compound & symmetry & system & theory & remark & result & expt. \\
\hline
InGaAl5P7 & R3m, #160 & - & r2SCAN meta-GGA & - & computed band gap 1.4 eV & - \\
zinc telluride & P4$_{2}$/mnm & - & Hartree-Fock & - & onset of strong absorption (10 per μm) 8.468 eV; reflectance at 589 nm 10.86 %; refractive index at 589 nm 1.983; extinction coefficient at 589 nm 0.000; refractive index at 193 nm 2.276; extinction coefficient at 193 nm 0.000 & ZnTe (cubic, F-43m): refractive index 2.719 (at 2000 nm) \\
MgCdSn2Sb4 & I-4 & - & HISS & - & computed smallest direct gap 0.936 eV; hole mass (harmonic mean over directions) 0.135 m_e & - \\
IrRh$_{5}$Al$_{8}$ & P2/m & ε$_{biax}$ = -0.75% in the (001) plane & DFT (PBEsol) & - & computed band gap 0.0 eV & - \\
Ag2CdCl4 & C2/m & - & r2SCAN meta-GGA & - & electron effective mass 0.34 m_e & - \\
magnesium cyanamide & R$\bar{3}$m & ε$_{biax}$ = -1.5% in the (11$\bar{2}$0) plane & r2SCAN meta-GGA & - & volume 11 Å³/atom & - \\
MnNiSn & F$\bar{4}$3m & - & WC & - & magnetic moment 1.1 μB/atom & - \\
Ge$_{2}$ZrSnO$_{6}$ & P4/mmm & - & MS1 & - & median energy of the optical transitions 4.686 eV & - \\
BaSeBr & Immm & - & DD-r²SCANH & - & computed smallest direct gap 3.837 eV & - \\
IrP & Pnma & - & LAK & doubtful: it includes the strain energy of another functional's geometry & formation energy -0.4 eV/atom & - \\
MgCd$_{3}$SeTe$_{3}$ & R3m & - & PET-OMAD-S (machine-learned potential) & - & shear modulus (Hill average) 13.72 GPa; Young's modulus (Hill average) 37.02 GPa; elastic constant C11 63.96 GPa; elastic constant C12 31.94 GPa; elastic constant C13 27.93 GPa; elastic constant C33 65.40 GPa & - \\
In$_{2}$BiSe & Imma & - & HSE06 hybrid DFT & doubtful: it includes the strain energy of another functional's geometry & formation energy -0.2 eV/atom & - \\
Si$_{6}$H$_{22}$N$_{2}$O$_{6}$P$_{2}$ & P2$_{1}$/c & - & TASK & doubtful & electron effective mass 2.58 m_e & - \\
Mo2CoAl3 & R-3m & on the lattice of Ta2CoAl3 & r2SCAN meta-GGA & - & mean distance to the nearest neighbour 2.547 Å; mean distance from the Mo site to its 16 nearest neighbours 2.953 Å & - \\
C2H5N3O3 & Cc & at 3 GPa & r²SCAN+D3(BJ) & - & longest distance from O to its first shell of neighbours 1.242 Å; change in volume -9.779 % & - \\
tetragonal LaPt$_{2}$Ge$_{2}$ & - & - & DFT (PBEsol) & - & volume 19 Å³/atom & - \\
B20 RuGe & - & +1.5% [001] uniaxial strain & DFT-LDA & doubtful: the gap is so narrow that the bands may be crossed or inverted & computed smallest direct gap 0.225 eV & unstrained RuGe (B20 cubic, P213): band gap 0.15 eV (ceramic, electrical resistivity) \\
W$_{2}$VTe$_{4}$Se$_{2}$ & P3m1 & - & DFT-LDA & - & magnetic moment 0.1 μB/atom & - \\
Sc$_{4}$CSeS$_{2}$ & Cccm & - & r²SCAN+D3(BJ)-ATM & - & formation energy -1.8 eV/atom & - \\
magnesium acetylide & P4$_{2}$/mnm & (110)-plane biaxial strain: +1.5%, cell clamped out of plane & rSCAN & doubtful & hole mass (harmonic mean over directions) 1.509 m_e & - \\
Hf$_{2}$Zr$_{2}$TiO$_{10}$ & R3m & - & DFT (PBEsol) & - & volume 10 Å³/atom & - \\
cadmium metagermanate & R$\bar{3}$c & - & DFT (PBEsol) & - & formation energy -1.4 eV/atom & - \\
C$_{8}$H$_{21}$NO$_{4}$Se & P$\bar{1}$ & - & rVV10 & - & volume 8 Å³/atom & - \\
Zn$_{2}$Sb$_{2}$O$_{7}$ & C2/m & - & r²SCAN50 & - & computed smallest direct gap 6.936 eV & - \\